PBE0@PBE run on orthorhombic GeS [Pnma], two-dimensional crystal, 3 monolayers finished: E_vac − E_CBM = 2.98 eV [measured: GeS (Pnma): electron affinity = 4.11 eV (photoemission ionisation energy minus band gap)]
r²SCAN+D3(BJ) run on PtSeS [P3m1], neutral Pt vacancy (next to 6 S), 36-atom cell finished: mean radial displacement of the defect's first coordination shell (positive outward) = 0.123 Å, largest displacement magnitude among host-lattice atoms = 0.388 Å
PET-OMAD-S (machine-learned potential) run on TlBi₂ [P6/mmm], (112̄0) slab, 8.6 Å slab finished: E_surf = 0.35 J/m^2
DFT (LDA) run on Sc2AlN3 [Cmcm] finished: atomic volume = 10.1 Å³/atom
DFT-r2SCAN run on GeSi₇ [Pm], B-for-Si substitution (B_Si) (site 1 of 7), site fraction 1/28 finished: calculated width of the largest electronic gap close to E_F = 0.393 eV, calculated energy of the lowest unoccupied state relative to the highest occupied state = 0.000 eV
DFT-HSE06 run on InAl₅N₆ [P3m1] finished: calculated width of the largest electronic gap close to E_F = 2.629 eV, calculated energy of the lowest unoccupied state relative to the highest occupied state = 2.629 eV
DFT-r2SCAN run on Ga₂Al₂P₃As [Cm] finished: heat of formation = -0.61 eV per atom
PET-OMat-S+D3(BJ) (machine-learned potential) run on GaAl₂As₂Sb [P3m1], (112̄0) slab, 6.2 Å slab finished: E_surf = 0.80 J/m^2
PW91 run on HfTiO4 [I41md], (110) surface, 7.1 Å film (remark: doubtful: it includes the strain energy of another functional's geometry) finished: E_surf = 1.06 J/m^2
MACE-MPA-0 (machine-learned potential) run on wolframite-type MgWO₄ [P2/c] finished: atomic volume = 11.5 Å³/atom [measured: volume = 11.00 Å³/atom (diffraction)]
HSEsol run on GaAlAsP [Pm] (remark: doubtful: it includes the strain energy of another functional's geometry) finished: mixing energy relative to GaAlAs₂ and GaAlP₂ in the Pmn21 structure = 7.225 meV/atom
rigid-ion Morse (force field) run on Sr₂ZrSnO₆ [P4/mbm], (100) slab, 5.8 Å slab finished: E_surf = 1.60 J/m^2